DFT results

At the MACE-MPA-0 (machine-learned potential) level, Ag2PdSn in Pm (-3% uniaxial strain along [001]) shows a volume of 18.1 Å³/atom.

According to optB88-vdW, ordered Sc0.5Ga0.5N in R-3m, No. 166 has a volume of 10.7 Å³/atom.

According to r2SCAN meta-GGA, BaHfTi2O7 in Imma, No. 74 (at 12 GPa) has a volume of 11.6 Å³/atom.

At the rVV10 level, GeIn3SbSe7 in P3m1, No. 156 (-0.75% biaxial strain in the (0001) plane) shows a volume of 26.3 Å³/atom.

At the DFT (PBEsol) level, Ni4GeSi3 in Pm (-1% uniaxial strain along [010]) shows a volume of 12.1 Å³/atom.

Measurements on V3Se4 (C2/m) find a volume of 18.24 Å³/atom (diffraction). At the PET-OMat-S (machine-learned potential) level, V3Se4 in C2/m, No. 12 shows a volume of 18.0 Å³/atom.

According to MACE-MPA-0 (machine-learned potential), Ni2Cu3 in R-3m, No. 166 (+3% uniaxial strain along [0001]) has a volume of 11.7 Å³/atom.

At the vdW-DF-cx level, Ba2OI2 in Ibam, No. 72 shows a volume of 35.0 Å³/atom.

At the DFT (PBEsol) level, TiNb in Cmmm, No. 65 shows a volume of 16.9 Å³/atom.

At the PET-OMAD-S (machine-learned potential) level, GaAlPSb in Pm shows a volume of 24.2 Å³/atom.

According to DFT (PBE), FePtNi in P3m1 (-1.5% biaxial strain in the (0001) plane) has a volume of 12.9 Å³/atom.

According to MACE-MPA-0+D3(BJ) (machine-learned potential), ordered AlSe0.5S0.5 in R3m, No. 160 (at 1.5 GPa) has a volume of 22.5 Å³/atom.